Simulation summary

Compound & Symmetry & Case & observed & Method & Remark & Computed band-gap energy [eV] \\
\hline
MgGeN$_2$ & R-3m & +1% [11-20] uniaxial strain, lateral dimensions fixed & MgGeN2 (Pna21): band gap = 4.28 eV (film, optical transmittance) & LDA & - & 2.18 \\
ordered In$_{0.25}$Ga$_{0.25}$Al$_{0.5}$N & I-4 & +3% equibiaxial strain in (001) & - & mBJ & - & 2.87 \\
CMo$_2$ & P-3m1 & - & CMo2 (phase not stated): band gap = 0 eV (a metal, no gap) & AM05 & - & 0.00 \\
periclase (MgO) & - & - & band gap = 7.83 eV (rock salt) & LDA & - & 5.02 \\
wolframite-type MgWO4 & P2/c & - & band gap = 4.95 eV (77 K, excitation threshold of thermally stimulated luminescence) & PBEsol & - & 3.37 \\
HfSnS$_2$Se$_2$ & P-1 & - & - & rVV10 & - & 0.00 \\
ordered Mg$_{0.25}$Zn$_{0.25}$Cd$_{0.5}$Te & Amm2 & - & - & HSE06 & - & 1.90 \\
Au2In5Sn3 & P1 & - & - & HSE06 & - & 0.00 \\
W & Pm-3n & +1.5% equibiaxial strain in (001) & unstrained W (β, Pm-3n): band gap = 0 eV (a metal, no gap) & mBEEF & - & 0.00 \\
Sr$_2$Sb$_2$O$_2$S$_3$ & C2/m & +2.4% equibiaxial strain in (001) & unstrained Sr2Sb2O2S3 (P21/c): band gap = 2.44 eV (powder, diffuse reflectance) & GW (G₀W₀@r2SCAN) & - & 1.86 \\
Ge$_3$N$_4$ & I-43d & - & - & M06-SX & - & 4.04 \\
NiTaF$_6$ & Fm-3m & - & - & PBEsol & - & 0.00 \\
MgWS4 & P2/c & -4.5% biaxial strain in the (100) plane, other dimensions held & - & rSCAN & doubtful: the gap is so narrow that the bands may be crossed or inverted & 0.02 \\
ordered Cs$_2$Te$_{0.5}$Se$_{0.5}$S$_2$ & Cm & - & - & HSE06 & - & 2.18 \\
CrNi$_2$Ag & P4/mmm & - & - & r2SCAN+rVV10 & - & 0.00 \\
ordered Sc$_{0.25}$Ga$_{0.5}$Al$_{0.25}$N & Cmmm & +1% equibiaxial strain in (010) & - & GW (G₀W₀@r2SCAN) & - & 1.47 \\
B3N2Sb & P-4m2 & - & - & HSE06 & - & 0.00 \\
Ta$_3$Nb$_3$As$_3$Sb$_2$P & C2 & P = 2 GPa & - & HISS & - & 0.00 \\
Cs$_2$BiOF$_5$ & I4mm & - & - & HSEsol & - & 3.59 \\
ordered In$_{0.5}$Ga$_{0.5}$Se$_{0.75}$S$_{0.25}$ & Pm & - & - & HSE06 & doubtful: the cell may not be fully relaxed & 1.26 \\
Sc$_3$TaN$_4$ & Cmmm & - & - & HSE06 & - & 0.00 \\
Sc$_2$PdAu & Fm-3m & - & - & TM & - & 0.00 \\
ordered Mg$_{0.2}$Zn$_{0.8}$S$_{0.2}$Te$_{0.8}$ & I-4 & - & - & PBEsol & - & 1.44 \\
ordered Ga$_{0.25}$Al$_{0.75}$N & P3m1 & -0.75% strain applied along the [0001] axis & Ga0.25Al0.75N (alloy, wurtzite, P63mc): band gap = 5.25 eV (film, 300 K, deep-UV photoluminescence) & r2SCAN & - & 3.98 \\